Simulation summary

- AlCl₃ (C2/m, monoclinic), atomically thin sheet, 2 monolayers: rSCAN hole mass (harmonic mean over directions) 1.818 m_e
- ordered AlSb₀.₄As₀.₆ (Cm, monoclinic): r2SCAN hole mass (harmonic mean over directions) 0.327 m_e
- ordered HfSi₀.₅Ge₀.₅O₄ (Immm, orthorhombic): PBE hole mass (harmonic mean over directions) 1.700 m_e, shear modulus (Hill average) 112.9 GPa, Young's modulus (Hill average) 289.8 GPa, highest zone-centre vibration of the computed cell 802.8 cm⁻¹, energy of mixing from HfGeO4 and HfSiO4 in the Cmmm structure 0.465 meV/atom, Poisson's ratio (Hill average) 0.283
- Mg4Al3InP4O20 (P1): PBEsol (remark: doubtful: the cell isn't fully relaxed) hole mass (harmonic mean over directions) 4.591 m_e
- defect chalcopyrite In₂CdSe₄: PBEsol hole mass (harmonic mean over directions) 0.219 m_e
- Cd3Zn3Se3TeS2 (Cm): revPBE hole mass (harmonic mean over directions) 0.270 m_e, energy of mixing from CdZnSeTe and CdZnSeS in the R3m structure -2.059 meV/atom
- WS₂ (P6₃/mmc, hexagonal): MS2 hole mass (harmonic mean over directions) 0.631 m_e [experiment: WS2 (single-layer 2H, P63/mmc): hole mass 0.45 m_e (monolayer, doped, 85 K, ARPES)]
- PtHfS₄ (P2/m, monoclinic), atomically thin sheet, 1-layer-thick film: r²SCAN+rVV10 (remark: doubtful: the cell's symmetry or starting geometry may have kept it from a lower structure) hole mass (harmonic mean over directions) 0.707 m_e